We ran r2SCAN on the (11-1) surface of Fe5B2 [C2/c] and found that its surface energy σ is 2.51 J/m².
We ran r2SCAN on HfAsTe [Immm] and found that its formation energy is -0.90 eV atom⁻¹.
We ran r2SCAN on CaGe(PO4)2 [C2/c, #15] and found that its magnetization M is 0.00 μB/atom.
When Ba3Sc4O9 [R-3, #148] is calculated with HSE06, the computed direct gap E_g^dir is 5.32 eV.
We ran HSE06 on MgAl2GeN4 [Pmn2_1, #31] and found that its magnetization M is 0.00 μB/atom.
We ran isotropic Eliashberg theory in r2SCAN on YRuB2 [Pnma, #62] and found that its isotropic Eliashberg T_c is 21.2 K. Measurements on it find a superconducting temperature of 7.7 K (LuRuB2 type).
When La4TaN5 [I4] is calculated with r2SCAN, the bulk modulus K is 123 GPa.
When Cs3FeO3 [P2_1/c, #14] is calculated with Boltzmann equation in r2SCAN (remark: without scattering by spins), the ratio of the largest to the smallest principal lattice thermal conductivity at room temperature calculated with r2SCAN is 1.35, the smallest principal value of the lattice thermal conductivity tensor at room temperature calculated with the r²SCAN functional is 0.45 W/m·K and the lattice thermal conductivity (κ_xx + κ_yy + κ_zz)/3 at room temperature (r2SCAN, BTE) is 0.50 W/m·K.
We ran r2SCAN on zabuyelite (lithium carbonate) [C2/c, #15] and found that its bulk modulus K is 60 GPa. Experiment gives it a bulk modulus of 31.5 GPa (powder, high-pressure neutron diffraction).
We ran PBEsol on DyCd2 [P6/mmm, #191] and found that its electron-phonon resistivity at 300 K is 22.5 μΩ-cm.
We ran r2SCAN on a Mn5Ga2Si(201) slab [Cmcm, #63] and found that its vacuum work function is 4.04 eV.
We ran r2SCAN on ScHf2N3 [C2/m, #12] and found that its ρ(300 K) for 8 nm × 8 nm wire from r2SCAN is 27.3 μΩ-cm.
When Er3RuC4 [Immm, #71] is calculated with r2SCAN, the color coordinate difference a* − b* is 8.1.
We ran Eliashberg theory (on r2SCAN's linear response, with PBEsol's spin-orbit correction) on HfTiCN [R3m, #160] and found that its r2SCAN superconducting coherence length in the clean limit, including any spin-orbit correction is 324 nm, its product λ⟨ω²⟩ of EPC constant and mean square phonon frequency in r2SCAN, with any SOC correction is 1071 meV² and its logarithmic moment ω_log of the Eliashberg spectral function at the r2SCAN level, after any spin-orbit correction is 36.2 meV.
We ran r2SCAN on a NiPdSi2(110) slab [P2_1/m, #11] (non-spin-polarized) and found that its vacuum work function is 4.65 eV.
We ran Boltzmann equation in r2SCAN, with Se's mass set to 32.1 on ordered Mg0.75Zn0.25Se [Pmn2_1, #31] (temperature: 300, mass of: Se, mass: 32.1) and found that its Tr(κ_ph)/3 at room temperature from the phonon Boltzmann equation at the r2SCAN level, with one atomic species assigned a different mass is 10.47 W/m·K, its lattice thermal conductivity along the most conductive direction at room temperature (BTE, r2SCAN, atomic mass of one element changed) is 11.11 W/m·K, its κ_lat along the lowest-conductivity axis (T = 300 K, BTE, r²SCAN, mass of one atomic species changed) is 9.59 W/m·K, its κ_lat anisotropy ratio (max/min) at room temperature from the r2SCAN phonon BTE with mass substitution on a single element is 1.16, its κ_lat (avg., isotopically pure, 300 K, r2SCAN-BTE, mass of one element modified) is 10.94 W/m·K and its mean relative phonon linewidth at room temperature (BTE, r2SCAN, one element's mass changed) is 0.99 %.